First-principles data

Task: estimate the HSE06+BSE result for huanzalaite (MgWO4).
Answer: exciton binding energy (lowest direct state) 1.281 eV, E_X (lowest bright state) 3.910 eV and refractive index n at 589 nm with electron-hole interaction 2.150
When it is measured, the refractive index is 2.167 (at 1064 nm, greatest principal value, prisms).

Q: What does HSE06+BSE give for NaNbO3 (No. 99)?
A: The exciton binding energy (lowest direct state) is 0.541 eV, the E_X (lowest bright state) is 3.517 eV, the E_onset (α = 10 μm⁻¹) is 3.367 eV, the reflectivity R(λ = 589 nm) is 16.36 % and the refractive index n (λ = 589 nm) is 2.358.

Q: What does HSE06+BSE give for InBiV2O8 (No. 13) (2/2 SL)?
A: The exciton binding energy (lowest direct state) is 0.606 eV.

Task: estimate the G0W0+BSE result for SrO2 (No. 15).
Answer: exciton binding energy (lowest direct state) 2.900 eV, E_X (lowest bright state) 5.578 eV and refractive index n at 589 nm with electron-hole interaction 1.741

Q: What does HSE06+BSE give for RbBrCl2 (No. 166)?
A: The exciton binding energy (lowest direct state) is 2.676 eV and the E_X (lowest bright state) is 3.166 eV.

Q: What does HSE06+BSE give for rutile-type ZrO2 (No. 136)?
A: The exciton binding energy (lowest direct state) is 0.487 eV and the refractive index n at 589 nm with electron-hole interaction is 2.193.
In experiments on ZrO2 (phase not stated), the refractive index is 2.1 (at 633 nm).

Task: estimate the HSE06+BSE result for a freestanding sheet of BSe.
Answer: exciton binding energy (lowest direct state) 0.833 eV and E_X (lowest bright state) 3.231 eV

Task: estimate the G0W0+BSE result for Si4N4SO (No. 8).
Answer: exciton binding energy (lowest direct state) 0.845 eV, E_X (lowest bright state) 6.475 eV and refractive index n at 589 nm with electron-hole interaction 2.006

Task: estimate the HSE06+BSE result for GdTaO4 (P2/c) (remark: doubtful).
Answer: exciton binding energy (lowest direct state) 0.991 eV and refractive index n at 589 nm with electron-hole interaction 2.146

Task: estimate the HSE06+BSE result for a freestanding sheet of SrH2S2.
Answer: exciton binding energy (lowest direct state) 1.880 eV and E_X (lowest bright state) 3.036 eV

Task: estimate the HSE06+BSE result for GaVO4 (No. 82).
Answer: exciton binding energy (lowest direct state) 2.706 eV, E_X (lowest bright state) 3.145 eV, E_onset (α = 10 μm⁻¹) 3.079 eV, reflectivity R(λ = 589 nm) 8.916 % and refractive index n (λ = 589 nm) 1.851

Q: What does G0W0+BSE give for rocksalt CaO?
A: The exciton binding energy (lowest direct state) is 0.476 eV, the E_X (lowest bright state) is 5.984 eV and the refractive index n at 589 nm with electron-hole interaction is 1.944.
Measurements on it find a refractive index of 1.837 (cubic, 293 K).

Q: What does HSE06+BSE give for GaPO4 (No. 82)?
A: The exciton binding energy (lowest direct state) is 1.476 eV, the reflectivity R(λ = 589 nm) is 5.852 % and the refractive index n (λ = 589 nm) is 1.638.
Experiment gives GaPO4 (quartz type, P3121) a refractive index of 1.603 (at 589 nm).

Task: estimate the HSE06+BSE result for rhombohedral BaTiO3 (No. 160).
Answer: exciton binding energy (lowest direct state) 0.549 eV, E_X (lowest bright state) 3.950 eV and refractive index n at 589 nm with electron-hole interaction 2.421
Experiment gives BaTiO3 (phase not stated) a refractive index of 2.42 (at 632.8 nm, above the Curie temperature).

Task: estimate the G0W0+BSE result for SiGeS4 (Pc) (2 + 2 superlattice).
Answer: exciton binding energy (lowest direct state) 0.684 eV, E_X (lowest bright state) 3.916 eV and refractive index n at 589 nm with electron-hole interaction 2.396

Q: What does HSE06+BSE give for Zr2HfGeO8 (No. 82) (1/1 SL)?
A: The exciton binding energy (lowest direct state) is 0.675 eV, the E_X (lowest bright state) is 5.363 eV, the reflectivity R(λ = 589 nm) is 14.54 % and the refractive index n (λ = 589 nm) is 2.233.

Q: What does HSE06+BSE give for ZrCl2Br2 (No. 13)?
A: The exciton binding energy (lowest direct state) is 1.984 eV and the E_X (lowest bright state) is 3.321 eV.

Task: estimate the HSE06+BSE result for ScGaNb2O8 (No. 3) (1/1 SL).
Answer: exciton binding energy (lowest direct state) 0.545 eV, E_X (lowest bright state) 4.313 eV and refractive index n at 589 nm with electron-hole interaction 2.348

Q: What does HSE06+BSE give for RbTlF2 (No. 59) (2/2 SL)?
A: The exciton binding energy (lowest direct state) is 1.063 eV, the E_X (lowest bright state) is 3.488 eV and the refractive index n at 589 nm with electron-hole interaction is 1.949.

Task: estimate the HSE06+BSE result for LiNbO3-type ZnTiO3.
Answer: exciton binding energy (lowest direct state) 0.475 eV, E_X (lowest bright state) 4.213 eV and refractive index n at 589 nm with electron-hole interaction 2.440

Q: What does HSE06+BSE give for a freestanding sheet of SiP?
A: The exciton binding energy (lowest direct state) is 0.569 eV and the E_X (lowest bright state) is 2.393 eV.